MACE-MPA-0 (machine-learned potential) gives GaCdSiN3 [Cc, monoclinic] a K0 of 162 GPa.
rev-vdW-DF2 predicts that Sn2TeS6 [P-31m, trigonal] has an E_f of -0.35 eV atom⁻¹.
r²SCAN+D3(BJ) predicts that Mo2WS5Te [P3m1, trigonal] (remark: without LO-TO splitting) has a highest phonon wavenumber at q = 0 (without LO–TO splitting) of 464 cm-1.
HSE03 predicts that layered LiCrO2 [R-3m] (-1.6% uniaxial strain along [0001]) (remark: not the ground state) has a net spin moment of 0.75 Bohr magnetons per atom.
GGA-PBEsol predicts that NiCoFeMn [I-4m2, tetragonal] has a magnetocrystalline anisotropy energy density (positive for an easy axis) of 0.452 MJ/m³, a local orbital moment on the most magnetic species of 0.044 Bohr magnetons, a Hill-averaged Poisson ratio of 0.267, a longitudinal sound velocity vl (polycrystalline) of 6.752 km/s, a transverse acoustic velocity vT in polycrystalline form of 3.809 km/s and a θD from elastic constants of 578.9 K. Experiment gives NiCoFeMn (Fm-3m) a Poisson's ratio of 0.22 (polycrystal).
r²SCAN predicts that α-cristobalite germanium(IV) oxide (under uniaxial strain of +1% in the [100] direction) has an average volume per atom of 14.8 A^3/atom. When unstrained GeO2 (P42/mnm) is measured, the volume is 9.22 Å³/atom (diffraction).
r²SCAN gives Pt6Ag2Zn [Fmmm] (+3.6% biaxial strain in the (001) plane) a D(E) averaged from about 0.2 eV below to about 0.2 eV above EF of 0.893 states/eV per atom, an E(ε) − E(0) of 23.10 meV per atom and an average in-plane normal stress (+ tensile, − compressive) of 5.855 GPa.
PET-OMat-S (machine-learned potential) predicts that In4Cu4AgCo3 [P3m1, trigonal] has a lowest optical-branch frequency at the BZ center (negative for an imaginary mode) of 30.54 cm-1.